Calculated properties

DFT-r2SCAN run on Co2TaAl [P4/mmm] finished: E_f = -0.31 eV atom⁻¹
DFT-PBEsol run on tetragonal Ag2Rh4Sc2B [I4/mmm, #139] finished: E_f = -0.59 eV atom⁻¹
MACE-MPA-0 (machine-learned potential) run on orthorhombic ZnHgPb2Se4 [Pmmm, #47] finished: E_f = -0.34 eV atom⁻¹
r2SCAN-L run on tetragonal AuZrMg2 [I4/mmm, #139] finished: E_f = -0.28 eV atom⁻¹
DFT-HSE06 run on L12 Ni3Si finished: E_f = -0.40 eV atom⁻¹; vs experiment: formation enthalpy -35.5 kcal/mol (298 K)
DFT-PBEsol run on cubic RuTi3 [Fm-3m, #225] finished: E_f = -0.29 eV atom⁻¹
OFR2 run on CoPtNiSi6 [P3m1] finished: E_f = -0.42 eV atom⁻¹
SCAN run on cubic Al4Rh4Ir4In3Cd [P-43m, #215] (remark: doubtful: it includes the strain energy of another functional's geometry) finished: E_f = -0.61 eV atom⁻¹
DFT-PBEsol run on orthorhombic CoLi3C4 [Immm, #71] finished: E_f = 0.19 eV atom⁻¹
PBEsol+D3(BJ) run on InGaAl5P7 [R3m] finished: E_f = -0.42 eV atom⁻¹
vdW-DF-cx run on tetragonal Sr4PBiS [I4mm, #107] finished: E_f = -1.32 eV atom⁻¹
PET-OMat-S (machine-learned potential) run on Heusler GaCo2V finished: E_f = -0.31 eV atom⁻¹; vs experiment: formation enthalpy -113 kJ/mol (at 298 K, by direct synthesis calorimetry)
DFT-PBEsol run on tetragonal BiHfSc [I4/mmm, #139] finished: E_f = -0.47 eV atom⁻¹
MACE-MPA-0 (machine-learned potential) run on trigonal Zn2CdS3 [P3m1, #156] finished: E_f = -0.73 eV atom⁻¹
r2SCAN+rVV10 run on rhombohedral InPt3Sc4 [R-3m, #166] finished: E_f = -1.11 eV atom⁻¹
DFT (LDA) run on Tl2HCl [P4/mmm] finished: E_f = -0.28 eV atom⁻¹
TM run on cubic GaAlIr2 [Fm-3m, #225] finished: E_f = -0.69 eV atom⁻¹
optB86b-vdW run on orthorhombic TaHf3SiGe [Ama2, #40] (remark: doubtful: it includes the strain energy of another functional's geometry) finished: E_f = -0.65 eV atom⁻¹
DFT-PBEsol run on rhombohedral PbAl2MgO6 [R3, #146] finished: E_f = -2.38 eV atom⁻¹
DFT-r2SCAN run on ScTiCu4In2 [I4mm] finished: E_f = -0.13 eV atom⁻¹
DFT-r2SCAN run on orthorhombic In2Sc3LuF14 [Imm2, #44] finished: E_f = -3.79 eV atom⁻¹
WC run on TlSbTe2 [R3m] (remark: doubtful: it includes the strain energy of another functional's geometry) finished: E_f = -0.18 eV atom⁻¹
DFT-r2SCAN run on trigonal ZnSnHgSe3 [P3m1, #156] finished: E_f = -0.36 eV atom⁻¹
DFT-r2SCAN run on tetragonal Pt2Pu2Ge [P4/mbm, #127] (remark: not the ground state) finished: E_f = -0.91 eV atom⁻¹